Computed values

## stannite-type Cu₂CdSnTe₄
DFT (LDA) results
cell volume per atom: 28 Å³/atom

## InSnSb (space group F-43m), at the lattice parameters of AgSnSb
PET-OMat-S (machine-learned potential) results
remark: without LO-TO splitting
top zone-centre optical mode: 141 1/cm

## MgSnTe2 (space group R-3m), at 2 GPa
rSCAN results
density of states within about 0.2 eV of the Fermi energy: 0.022 states/eV per atom

## LiZn2InO4 (space group I-42m)
hybrid DFT (HSE06) results
calculated band-gap energy: 2.7 eV

## Ta₃NbRu₄ (space group Imm2)
PET-OMAD-S (machine-learned potential) results
aggregate shear-wave velocity V_S: 2.123 km s⁻¹
elastic Debye temperature θ_D: 286.7 K

## TaInF₆ (space group Fm-3m)
SevenNet-l3i5 (machine-learned potential) results
formation energy per atom: -3.0 eV/atom

## face-centered cubic palladium, +1.2% uniaxial strain parallel to [110]
hybrid DFT (HSE06) results
density of states within about 0.2 eV of the Fermi energy: 1.505 states/eV per atom
mean Fermi speed: 3.736 10⁵ m/s

## NaGeP (space group P6₃mc)
hybrid DFT (HSE06) results
formation energy per atom: -0.3 eV/atom

## CaMg₂Sb₂ (space group P-3m1), pressure: 4 GPa
DFT-PBEsol results
remark: without LO-TO splitting
top zone-centre optical mode: 265 1/cm

## MgZnI₂ (space group P6₃/mmc)
vdW-DF3-opt2 results
cell volume per atom: 40 Å³/atom

## BeCd2S3 (space group P-3m1)
N12-SX results
cell volume per atom: 17 Å³/atom

## CeFeGe₃ (space group I4mm), pressure: 7.5 GPa
DFT-PBEsol results
lowest Γ-point phonon frequency excluding acoustic modes (imaginary reported as negative): 117.1 1/cm

## Mg₄TaNbN₆ (space group Cm)
RPA@r2SCAN results
formation energy per atom: -1.1 eV/atom

## rhombohedral potassium niobate (space group R3m), applied [11-20]–[1-100] shear of +3%
DFT-PBEsol results
remark: doubtful: two programs disagree under PBEsol
static dielectric constant: 58
measured: unstrained KNbO3 (perovskite, Amm2): static permittivity = 700 (298 K)

## MgCuZn (space group I4mm)
DFT (r2SCAN) results
formation energy per atom: -0.1 eV/atom

## ScZnRhO₄ (space group Imma), biaxially strained by +1.5% in the (100) plane, cell otherwise fixed
HISS results
calculated direct band gap: 3.660 eV

## half-Heusler HfRhAs (space group F-43m)
DFT-PBEsol results
remark: without LO-TO splitting
top zone-centre optical mode: 215 1/cm

## Y2AsN (space group P4/mmm)
optB88-vdW results
lowest Γ-point phonon frequency excluding acoustic modes (imaginary reported as negative): -178.7 1/cm

## Li2Tl2STe3 (space group C2)
DFT (r2SCAN) results
calculated band-gap energy: 0.9 eV

## LaPd2Au4 (space group I4/mmm)
DFT-PBEsol results
density of states within about 0.2 eV of the Fermi energy: 0.391 states/eV per atom
G_Hill: 40.65 GPa
Young's modulus (Voigt–Reuss–Hill average): 111.4 GPa
second-order elastic constant C11: 191.1 GPa
second-order elastic constant C12: 144.3 GPa
second-order elastic constant C13: 97.33 GPa

## MgPd₂Sb (space group Immm)
hybrid DFT (HSE06) results
cell volume per atom: 17 Å³/atom

## potassium aurate (space group Cmcm), (001) plane strained biaxially by +0.75%
PET-OMAD-S (machine-learned potential) results
cell volume per atom: 19 Å³/atom
measured: unstrained KAuO2 (Pmmm): volume = 15.75 Å³/atom (diffraction)

## magnesium gallium selenide (space group P-42m)
DFT (LDA) results
calculated band-gap energy: 1.2 eV
measured: MgGa2Se4 (defect chalcopyrite-like, tetragonal, I-4): band gap = 2.96 eV (powder, 300 K, UV-Vis-NIR diffuse reflectance)

## Ba2SrSeO6 (space group Fm-3m)
DFT-PBEsol results
calculated direct band gap: 2.741 eV

## ZrZn₅ (space group Cmmm)
r2SCAN-L results
formation energy per atom: -0.2 eV/atom

## Li2H6PtO6 (space group P-3), -2.25% biaxial strain in the (0001) plane
r2SCAN+D3(BJ) results
elastic strain energy: 3.083 meV per atom
average in-plane normal stress (+ tensile, − compressive): -3.177 GPa

## Tl₂ThSnS₄ (space group P2/m)
DFT (r2SCAN) results
remark: without LO-TO splitting
top zone-centre optical mode: 287 1/cm

## indium sulfide (space group Imm2)
DFT-PBEsol results
remark: without LO-TO splitting
top zone-centre optical mode: 347 1/cm
measured: In2S3 (tetragonal defect spinel, I41/amd): highest zone-centre phonon = 367 cm⁻¹ (Raman scattering)

## In₈Bi₃P₅ (space group I-4m2)
DFT (r2SCAN) results
formation energy per atom: -0.2 eV/atom

## MgGaAl (space group I4mm)
DFT-PBEsol results
remark: without LO-TO splitting
top zone-centre optical mode: 244 1/cm

## HfAl₅ (space group Cmmm), +2% uniaxial strain parallel to [001]
DFT-PBEsol results
calculated band-gap energy: 0.0 eV

## Ag5BrI4 (space group I4/mmm), on the lattice of Na5BrI4
rSCAN results
calculated direct band gap: 2.414 eV